compound; space group; case; method; remark; result; observed
(110)-oriented D03 LaMg3 surface; -; -; r2SCAN+rVV10; -; work function Φ 3.65 eV; -
Cd4BeSe5; I-4, No. 82; -; r2SCAN+rVV10; -; "lowest hole effective mass in any crystal direction 0.79 m_e; highest hole effective mass in any crystal direction 0.86 m_e; magnitude of the exchange splitting of the valence band edge 0.00 eV; separation ΔE between the top valence band and the next lower band at the hole band edge 0.00 eV"; -
Ba8HfW16O51(TeO3)7; Cm, No. 8; -; r²SCAN; -; ΔH_f -2.36 eV atom⁻¹; -
Ga4SiC4; P6_3mc, No. 186; -; HSE; -; calculated energy gap 1.69 eV; -
Th5AsSe4; Immm; -; r²SCAN; -; ΔH_f -1.71 eV atom⁻¹; -
(001)-oriented CeThCN surface; P4/mmm, No. 123; -; r²SCAN; -; surface energy 0.92 J m-2; -
(010)-oriented AgAsSe3F6 surface; C2/m, No. 12; -; r2SCAN+rVV10; -; IP 7.34 eV; -
CaGe; Cmcm, No. 63; -; r²SCAN; -; mean E_vac for a set of vacancies 1.20 eV; -
HfZrZnN; Cmcm, No. 63; neutral Zn vacancy (V_{Zn}); r²SCAN; -; net magnetic moment of the vacancy supercell relative to the pristine supercell 0.00 μ_B; -
AgAlTeS; Cc; -; HSE; -; calculated energy gap 2.43 eV; -
Sc3CrO6; R-3, No. 148; -; HSE; -; calculated energy gap 4.79 eV; -
LiCu; Fd-3m, No. 227; -; r²SCAN; -; "shear modulus G 19 GPa; Young's modulus E 51 GPa"; -
Y3Rh; Pnma, No. 62; without spin polarization; r²SCAN; -; compression modulus 56 GPa; -
Rh3Si4; Pnma, No. 62; -; r²SCAN; -; ΔH_f -0.74 eV atom⁻¹; -
RuIr2; P-3m1; neutral Ir vacancy; r2SCAN with the RPA's correction; -; iridium vacancy energy E_vac with the random-phase approximation (RPA) correction 2.52 eV; -
(111)-oriented β-MoB surface; -; -; r²SCAN; -; r2SCAN-calculated energy of nondissociative adsorption of NH3 -1.11 eV; -
(043)-oriented pseudobrookite-type Ga2TiO5 surface; -; -; r²SCAN; -; surface energy 1.01 J m-2; -
Ba2IrO5; Pnma, No. 62; -; HSE; -; calculated energy gap 1.99 eV; -
(310)-oriented Sc5CN4 surface; I4/m, No. 87; -; r2SCAN+rVV10; -; surface energy 1.56 J m-2; -
(312)-oriented Mg4Cd11BeTe16 surface; I-42m, No. 121; -; r²SCAN; -; surface energy 0.44 J m-2; -
InSb-I; -; -; r2SCANh; -; calculated energy gap 0.47 eV; band gap = 0.18 eV (cubic, 300 K)
Cd4Te2SeS; I-42m; (102) surface; r2SCAN+rVV10; -; surface energy 0.41 J m-2; -
Ba3Mg4Ag4; Immm, No. 71; neutral Ba vacancy (V_{Ba}), Ba-rich growth conditions; r²SCAN; -; formation energy 1.65 eV; -
(114)-oriented HfZr2Rh3 surface; Immm, No. 71; -; r2SCAN+rVV10; -; work function Φ 4.07 eV; -
La4Al6O15; C2/c, No. 15; -; PBEsol ΔSCF, scaled to measurement; -; estimated energy of the first Ce³⁺ 4f–5d absorption band 3.82 eV; -
Hg8Zn3CoSe12; P1, No. 1; -; r2SCAN+rVV10; -; average volume per atom 26.4 Å³ per atom; -
chalcopyrite BeSiAs2; I-42d; -; r²SCAN; -; ΔH_f -0.29 eV atom⁻¹; -
Fe3Te4; R-3, No. 148; -; r²SCAN; -; "ρ 6.89 g/cm³; energy above the convex hull of competing phases 74 meV per atom; cohesive energy per atom 3.34 eV atom⁻¹; total DOS at the Fermi energy 0.42 per eV per atom"; -
Mg5Ag3; P4/mmm, No. 123; -; r²SCAN; -; ΔH_f -0.16 eV atom⁻¹; -
(11-20)-oriented Ba2BiIrO6 surface; R-3, No. 148; -; r²SCAN; -; surface energy 0.69 J m-2; -
MS2-LiB; P6_3/mmc, No. 194; -; r²SCAN; -; ΔH_f -0.20 eV atom⁻¹; -
Cd5TeSe4; P3m1, No. 156; Cl atom occupying a Se lattice site (Cl_{Se}); a hydrogen-like model (on r2SCAN+rVV10's band mass); a hydrogen-like estimate; "depth of the deepest CTL from the closest band edge (HSE06 hybrid functional) 0.02 eV; chlorine donor binding energy below the conduction band edge with the HSE06 hybrid functional 0.02 eV"; -